Simulation summary

CdS (R3m), uniaxially strained by -1.5% along [1-100]
functional: DFT-r2SCAN
volume: 25.4 Å³ per atom
lab value: unstrained CdS (F-43m): volume = 24.81 Å³/atom (diffraction)

UAs2 (P4/nmm)
functional: DFT-HSE06
remark: doubtful
volume: 22.0 Å³ per atom
lab value: volume = 21.15 Å³/atom (diffraction)